When UNCl in P4/nmm is calculated with HSE06, the maximum local spin moment is 1.576 μ_B.

When Mg4NiO5 in C2/m is calculated with vdW-DF-cx, the maximum local spin moment is 1.523 μ_B.

When Co3CdN in Pm-3m is calculated with HSE06 (remark: doubtful: the cells may be in different spin or electronic states, so their differences needn't come from the stated change), the maximum local spin moment is 1.454 μ_B.

When Rb2CoO3 in Cmce is calculated with HSE06 (remark: not the ground state), the maximum local spin moment is 3.146 μ_B.

We ran WC on a (0001)-oriented film of NiCu2Al2 (about 10 Å thick, orientation given in the ordered crystal's axes, with magnesium in place of the outermost aluminum) (remark: doubtful) and found that its maximum local spin moment is 0.000 μ_B.

We ran r2SCAN on the (10-10) surface of InNiF6 in R-3 (5.8 Å film) and found that its maximum local spin moment is 2.079 μ_B.

We ran HISS on the La3Mn2N5 (100) surface in Immm (film 3.6 angstroms in thickness) (remark: not the ground state) and found that its maximum local spin moment is 3.509 μ_B.

We ran r2SCAN+rVV10 on NaNiO2 in P21/c and found that its maximum local spin moment is 0.863 μ_B. In the lab, NaNiO2 (monoclinic Jahn-Teller distorted layered structure, C2/m) shows an ordered moment of 1 μB (powder, for Ni, neutron diffraction).

We ran r2SCAN on Fr2MnCl4 in I4/mmm and found that its maximum local spin moment is 4.478 μ_B.

We ran TASK on pyrochlore gadolinium titanate and found that its maximum local spin moment is 6.742 μ_B. When it is measured, the ordered moment is 6.7 μB (for Gd, give or take 0.1, the largest, on the ordered three quarters of sites, at 0.03 K, by neutron diffraction, on a powder).

We ran PBEsol on the neodymium dioxide (010) surface in C2/m (film 6.0 angstroms in thickness) and found that its maximum local spin moment is 2.673 μ_B.

We ran HSE12s on MgV2O4 in I41/amd (remark: not the ground state) and found that its maximum local spin moment is 1.694 μ_B. Experiment gives MgV2O4 (I41/amd) an ordered moment of 0.7 μB (for V, neutron diffraction).

We ran LDA on Rb2NaMnF6 in I4/mmm and found that its maximum local spin moment is 3.811 μ_B.

When RhAg2F8 in C2/m is calculated with HSE06, the maximum local spin moment is 0.736 μ_B.

We ran HSE06 on the (101) surface of Mn3Co7 in P4/mmm (9.6 Å film) (remark: not the ground state) and found that its maximum local spin moment is 4.078 μ_B.

We ran r2SCAN+rVV10 on the CrCu8 (100) surface in I4/mmm (film 7.6 angstroms in thickness) (remark: doubtful: the result may have an error that comes from the set-up or the analysis) and found that its maximum local spin moment is 3.495 μ_B.

When an ultrathin sheet of PbMnBr4 in P2/m (1 layer thick) is calculated with r2SCAN+D3(BJ)+SOC, the maximum local spin moment is 4.535 μ_B and the maximum on-site orbital magnetic moment (absolute value) is 0.006 μ_B.

We ran PBEsol on CoPtF6 in P-31c and found that its maximum local spin moment is 2.580 μ_B.

We ran r2SCAN on the Cs2ReFBr5 (100) surface in I4mm (film 7.5 angstroms in thickness) (remark: not the ground state) and found that its maximum local spin moment is 1.624 μ_B.

When Ca2CoTeO6 in P21/c is calculated with r2SCAN-L, the maximum local spin moment is 2.626 μ_B. Experiment gives it an ordered moment of 2.37 μB (for Co, 2.2 K, neutron powder diffraction).

We ran HISS on BaCo2S3 in Cmcm (remark: doubtful: the run may have ended in a false, metastable or unconverged electronic or spin state) and found that its maximum local spin moment is 2.359 μ_B.

We ran HSE06 on MgMnCu2S4 in I-42m and found that its maximum local spin moment is 3.720 μ_B.

We ran rVV10 on a neutral N-on-Ag antisite in AgCN4H4 in P-1 (40-atom cell) (remark: doubtful: differences from other cells or methods may come from unequal k-meshes, smearings or other settings) and found that its maximum local spin moment is 0.738 μ_B.

We ran HSE06 on the UCuPO (100) surface in P4/nmm (film 7.4 angstroms in thickness) and found that its maximum local spin moment is 1.715 μ_B.